Computed values

| Compound | Space group | System | Method | V/N [A^3/atom] | experiment |
|---|---|---|---|---|---|
| RuW31 | Fm-3m, #225 | non-spin-polarized | r2SCAN | 15.8 | - |
| InNbO3 | R3m | - | r2SCAN | 13.7 | - |
| Ga3In28SbO48 | P-1, #2 | - | r2SCAN | 12.9 | - |
| AlS | P6_3/mmc, #194 | - | r2SCAN | 22.7 | - |
| AgTeO3Cl | P-1, #2 | - | r²SCAN+rVV10 | 17.5 | - |
| GaZr2Sb3 | P-4m2, #115 | - | r2SCAN | 22.6 | - |
| Fe5DyB2 | Immm, #71 | - | r2SCAN | 11.7 | - |
| AlFeO3 | R-3, #148 | - | HSE06 | 9.3 | AlFeO3 (Pna21): volume 9.85 Å³/atom (298 K, diffraction) |
| Al2Fe3Si3 | P-1, #2 | - | r²SCANh | 11.8 | volume 12.54 Å³/atom (293 K, diffraction) |
| Mg4GeSi | R-3m, #166 | - | r2SCAN | 21.2 | - |
| Al2InAu6 | I4/mmm, #139 | - | r²SCAN+rVV10 | 17.1 | - |
| Al20V2Er | Fd-3m, #227 | - | r2SCAN | 16.1 | volume 16.63 Å³/atom (diffraction) |
| Al24Ga7MnN32 | Cm, #8 | - | r2SCAN | 10.7 | - |
| Be2MgTe3 | Cmc2_1, #36 | - | r²SCAN+rVV10 | 25.7 | - |
| AlTi12Si3C8 | P6_3/mmc, #194 | - | r2SCAN | 12.2 | - |
| CuYTe2 | P2/m, #10 | - | r2SCAN | 28.0 | - |
| La3InO6 | Ia-3 | - | r²SCAN+rVV10 | 16.9 | - |
| Cs2SiS3 | C2/m, #12 | - | r²SCAN+rVV10 | 32.5 | - |
| In5Sc3 | Cmmm, #65 | - | r2SCAN | 22.5 | - |
| 2H-NbSe2 | - | - | rev-vdW-DF2 | 22.1 | volume 21.44 Å³/atom (diffraction) |
| AlGd3O | Pm-3m, #221 | - | r²SCAN+rVV10 | 21.6 | - |
| NiLa4Si5O18 | Pm, #6 | - | r2SCAN | 14.2 | - |
| MgGa2O4 | P4122 | - | HSE06 | 10.1 | - |
| Rh5MoTi6 | Cmmm, #65 | - | r2SCAN | 14.8 | - |
| Pd31La16B32C16Sb | I-42m, #121 | - | r2SCAN | 13.5 | - |
| In2Pt3Ba | P6/mmm, #191 | - | r2SCAN | 22.8 | - |
| Ni5PrB2 | Immm, #71 | - | r2SCAN | 11.5 | - |
| KSi2N3 | Cmc2_1, #36 | - | r2SCAN | 11.2 | - |
| HfPbS3 | Pnma, #62 | - | r²SCAN+rVV10 | 23.5 | volume 23.40 Å³/atom (diffraction) |
| Al4AuSrGe2 | P4/mmm, #123 | - | r2SCAN | 20.9 | - |
| rock-salt SnTe | - | - | r²SCAN+rVV10 | 31.7 | volume 31.55 Å³/atom (diffraction) |
| CrB-type NiPr | - | - | r2SCAN | 22.2 | volume 22.06 Å³/atom (diffraction) |